Computed values

When the (100) surface of In2GaP3 (Imm2) (4.0 Å film) is calculated with PW91, the theoretical minimum vertical band gap is 1.948 eV.
We ran PBE+rVV10L on a thin (11-20)-oriented layer of yttrium diboride (YB2) (about 12 Å thick, with scandium in place of the outermost yttrium) and found that its density of states N(E) averaged over approximately E_F ± 0.2 eV is 0.359 states/eV per atom.
We ran PET-OMat-S (machine-learned potential) on the Zn(Ga) defect in GaBP2 (R3m, rhombohedral) (site fraction 1/7) and found that its energy of substitution is 0.4 eV.
When tungsten diphosphide (WP2) (C2/m, monoclinic) is calculated with DFT (PBEsol), the atomic volume is 14 A^3/atom. In experiments on it, the volume is 14.60 Å³/atom (diffraction).
We ran DFT (PBEsol) on rock-salt GaN (Fm-3m) and found that its atomic volume is 9 A^3/atom. Experimentally, GaN (P63mc) has a volume of 11.52 Å³/atom (diffraction).
We ran PW91 on fcc palladium and found that its density of states N(E) averaged over approximately E_F ± 0.2 eV is 2.006 states/eV per atom and its average v_F is 3.103 10⁵ m/s.
When a (11-20)-oriented ordered CuIn0.5Al0.5O2 surface (P-3m1, trigonal) (thickness t = 4.6 Å) is calculated with DFT (PBEsol), the ⟨d_NN⟩ is 1.852 Å, the separation of the film's two opposite outermost atomic planes is 3.313 Å and the shortest interatomic contact is 1.781 Å.
When Ge2BiSbSe5 (Cm) is calculated with DFT-LDA (remark: doubtful: it includes the strain energy of another functional's geometry), the mixing energy relative to Ge2Sb2Se5 and Ge2Bi2Se5 in the Cm structure is 2.384 meV per atom.
When N substituting for O (site 1 of 8) in MgZnO2 (Cm) (1 in 16) is calculated with SevenNet-0+D3(BJ) (machine-learned potential), the energy of substitution is 5.0 eV.
When C54 titanium disilicide is calculated with DFT (PBE), the formation enthalpy is -0.6 eV per atom. Measurements on it find a formation enthalpy of -170 kJ/mol, or -0.59 eV per atom (give or take 0.029, by high-temperature calorimetry).
When ordered GeAs0.5P0.5 (Cm, monoclinic) is calculated with PBE+D3, the electron band mass is 0.13 m0.
We ran DFT (PBE) on a (010)-oriented BeNi3Al2 surface (Cmmm, orthorhombic) (thickness t = 18.0 Å) and found that its workfunction is 4.6 eV.